Simulation summary

When β-Si3N4 [P63/m] (+3% biaxial strain in the (11-20) plane) is calculated with PBEsol (remark: doubtful), the E_strain is 26.29 meV atom⁻¹.
When ordered Mg0.5Zn0.5S [R3m] is calculated with PBE0@PBE, the calculated smallest valence-to-conduction band gap at the same k-point is 4.335 eV.
When GaInN2 [P3m1] is calculated with GW (G₀W₀@PBE), the calculated smallest valence-to-conduction band gap at the same k-point is 0.933 eV. Experiment gives In0.5Ga0.5N (alloy, wurtzite, P63mc) a band gap of 1.75 eV (film, 295 K, optical absorption).
We ran PBE on ReMoN2O2 [Pc] (under 4 GPa) and found that its maximum first-shell Mo–neighbour separation r_max is 2.137 Å and its volumetric strain is -1.450 %.